Ag1 Al3 Cu3 in R3m by PBEsol → V/N 14.1 Å3/atom
Co1 In3 Mg1 in Pm-3m by PET-OMat-S (machine-learned potential) → V/N 24.8 Å3/atom
Mg2Zn3S3O2 in P1 by r²SCANh → V/N 16.4 Å3/atom
La4Pt6ZnHgSn8 in I-42m by optPBE-vdW → V/N 23.9 Å3/atom
Cl2 K1 in C2/m by r2SCAN → V/N 32.0 Å3/atom
ordered YGa1.5Al1.5 in R-3m by MACE-MPA-0 (machine-learned potential) → V/N 19.5 Å3/atom
Na3LiN12 in C2/m by PBEsol → V/N 13.3 Å3/atom
Ag1 Ba1 Si1 in Immm by r2SCAN → V/N 28.1 Å3/atom
Cl4 Fe1 Li1 in I-4 by r2SCAN → V/N 26.4 Å3/atom
Ta2 Zr1 in P63/mmc by PBEsol → V/N 19.5 Å3/atom
MgCdHg8S8Se2 in C2 by PBEsol → V/N 25.8 Å3/atom
BaSe3 (barium triselenide) in Cmcm by r²SCAN+D4 → V/N 33.5 Å3/atom; vs experiment: BaSe3 (P-421m): volume = 28.15 Å³/atom (diffraction)
Al1 In2 Sb3 in Imm2 by PBEsol → V/N 32.7 Å3/atom
Au2Ag2Sn in C2/c by PBEsol → V/N 18.0 Å3/atom
Mg1 S1 Se2 Zn2 in Imm2 by PET-OMat-S+D3(BJ) (machine-learned potential) → V/N 22.5 Å3/atom
Cu1 Ga5 Ti4 in P4/m by r2SCAN → V/N 15.1 Å3/atom